Calculated properties

Within SevenNet-l3i5 (machine-learned potential), TaRhCo2 in P4/mmm (remark: without LO-TO splitting) is found to have an ω_max(Γ) of 227 cm⁻¹. YGa2 in P6/mmm (-2.25% isotropic strain within the (11-20) plane) was studied in DFT-PBEsol, where its cell volume per atom equals 19.6 A^3/atom. When unstrained YGa2 (P6/mmm) is measured, the volume is 21.10 Å³/atom (diffraction). Within PET-OMAD-S (machine-learned potential), rocksalt yttrium monosulfide in Fm-3m is found to have a cell volume per atom of 20.3 A^3/atom. Experiment gives it a volume of 20.65 Å³/atom (diffraction). Within DFT-PBEsol, CaZn2As2 in P-3m1 (at 2 GPa) is found to have a wavenumber of the lowest-lying optical phonon at the Brillouin zone centre (negative if imaginary) of 65.36 cm⁻¹, a lattice thermal conductivity (κ_xx + κ_yy + κ_zz)/3 at 300 K of 5.326 W/m·K, a phonon thermal conductivity perpendicular to the c-axis at 300 K of 6.335 W/m·K, a c-axis κ_lat at 300 K of 3.309 W/m·K and a directionally averaged lattice thermal conductivity at 300 K without isotope scattering of 5.384 W/m·K. Within PET-OMAD-S (machine-learned potential), B2NAs in P-4m2 is found to have a Hill-averaged shear modulus G_H of 127.2 GPa, an isotropic Young's modulus in the Voigt–Reuss–Hill (VRH) scheme of 313.7 GPa, a C11 of 327.8 GPa, a C12 of 84.60 GPa, a C13 of 151.7 GPa and a C33 of 342.3 GPa. GaBP2 in P3m1 was studied in DFT-PBEsol (remark: doubtful: the gap is so narrow that the bands may be inverted), where its electron band mass equals 0.32 mₑ. Ta2RuCu in I4/mmm was studied in DFT-r2SCAN, where its cell volume per atom equals 15.2 A^3/atom. Within DFT-PBEsol, CdZn2S3 in I-4m2 is found to have a static relative permittivity of 9.4. half-Heusler MgCuSn was studied in DFT-PBEsol, where its electronic DOS in a window of about ±0.2 eV centered on the Fermi energy equals 0.338 states/eV per atom, its mean carrier speed at the Fermi energy equals 10.08 10⁵ m/s, its Hill-averaged shear modulus G_H equals 38.89 GPa, its isotropic Young's modulus in the Voigt–Reuss–Hill (VRH) scheme equals 98.90 GPa, its C11 equals 122.3 GPa and its C12 equals 47.12 GPa. zincblende indium phosphide in F-43m was studied in PET-OMAD-S (machine-learned potential), where its cell volume per atom equals 25.4 A^3/atom. Measurements on it find a volume of 25.41 Å³/atom (diffraction). HfSiC2 in R3m was studied in DFT-PBE, where its cell volume per atom equals 13.3 A^3/atom. LiRuAl2 in Fm-3m was studied in DFT (LDA), where its electronic DOS in a window of about ±0.2 eV centered on the Fermi energy equals 0.371 states/eV per atom, its mean carrier speed at the Fermi energy equals 7.490 10⁵ m/s, its Hill-averaged shear modulus G_H equals 67.11 GPa, its isotropic Young's modulus in the Voigt–Reuss–Hill (VRH) scheme equals 173.4 GPa, its C11 equals 181.4 GPa and its C12 equals 117.9 GPa.